First-principles data

Experiment gives unstrained TaIrSi (Pnma) a volume of 14.64 Å³/atom (diffraction). HSE06 predicts that TaIrSi in F-43m (-4.5% uniaxial strain along [111]) has a volume of 16.8 Å³/atom.

PBEsol predicts that Au₆Sn₂BiSb₃ in No. 38 has a formation energy of -0.07 eV/atom.

HSE06+D3(BJ) gives Ga₂TeS₄ in No. 12 (remark: doubtful: the cell and its end members may not have kept one structure) an energy of mixing from Ga2Te5 and Ga2S5 in the C2/m structure of -148.5 meV/atom.

PBEsol gives TaNbN₂ in No. 26 a bulk modulus of 221 GPa.

When Ca3SiO (Imma) is measured, the band gap is 0.87 eV (powder, diffuse reflectance). HSE06 predicts that Ca3SiO in Imma has a calculated band gap of 0.59 eV.

PBEsol predicts that TiAlSi in No. 63 (remark: without LO-TO splitting) has a highest zone-center phonon frequency of 400 cm-1.

mBEEF predicts that Mo₂Ag₂Cu in No. 107 has a density of states within about 0.2 eV of the Fermi level of 0.662 states/eV per atom.

PBEsol gives PbCd₃Se₄ in No. 8 a bulk modulus of 34 GPa.

When Zn3N2 (Ia-3) is measured, the optical gap is 1.52 eV (film, direct transition assumed, optical absorption). HSE06 predicts that zinc nitride (Zn₃N₂) in No. 164 (remark: doubtful) has a calculated smallest direct gap of 0.717 eV.

PBEsol gives CdHg₆Se₇ in No. 160 a volume of 28.7 Å³/atom.

HSE06 predicts that CaLa₂Cu in No. 123 (remark: doubtful) has a mean Fermi velocity of 3.718 10⁵ m/s.

PBEsol gives PtAg₃ in No. 221 (uniaxial strain ∥ [111]: +3%, transverse dimensions constant) a lowest optical phonon at the zone centre (negative if imaginary) of 105.9 cm⁻¹.

PET-OMAD-S (machine-learned potential) gives Al5As2Sb3 in R-3m (-3% biaxial strain in the (11-20) plane) an energy relative to the unstrained cell of 14.48 meV/atom and a mean in-plane stress, positive in tension of -3.824 GPa.

GFN1-xTB (tight binding) gives Ga3Al2As4Sb in Cm a volume of 23.9 Å³/atom.

evGW@r2SCAN gives NaCaLaBr6 in P3 (on the lattice of NaSrLaBr6) a calculated band gap of 7.01 eV.

r2SCAN+SOC gives Ag2Cu2TiSe4 in I-42m a mean electron effective mass of 1.28 m_e.

r2SCAN gives CaSr₃S₄ in No. 123 (+3% (100) biaxial strain, out-of-plane dimension fixed) (remark: without LO-TO splitting) a highest zone-center phonon frequency of 261 cm-1.

PBEsol predicts that ZrNi₂Si₂ in No. 139 (+2.4% (001) biaxial strain) has a density of states within about 0.2 eV of the Fermi level of 0.531 states/eV per atom, an energy relative to the unstrained cell of 10.79 meV/atom and a mean in-plane stress, positive in tension of 5.220 GPa.

r2SCAN gives BiGaF₆ in No. 148 (+1% (112̄0) biaxial strain) a calculated band gap of 5.48 eV.

PET-MAD-S 1.6+D3(BJ) (machine-learned potential) predicts that Ca₃SeC₃ in No. 65 (uniaxial [010] strain of +1%) has a lowest optical phonon at the zone centre (negative if imaginary) of 51.86 cm⁻¹.

r2SCAN gives Rb2In2SiGe3O12 in P1 (on the lattice of K2In2SiGe3O12) a static dielectric constant of 7.6.

PET-MAD-S 1.6 (machine-learned potential) gives CdZnSSe in No. 160 a volume of 24.0 Å³/atom.

LAK predicts that Ti₂WNi in No. 123 has a density of states within about 0.2 eV of the Fermi level of 0.827 states/eV per atom and a mean Fermi velocity of 3.696 10⁵ m/s.

PBEsol predicts that BaRh2GaAs in I4mm has a density of states within about 0.2 eV of the Fermi level of 0.303 states/eV per atom, a shear modulus (Hill average) of 44.45 GPa, a Young's modulus (Hill average) of 110.5 GPa, an elastic constant C11 of 157.6 GPa, an elastic constant C12 of 64.73 GPa and an elastic constant C13 of 50.34 GPa.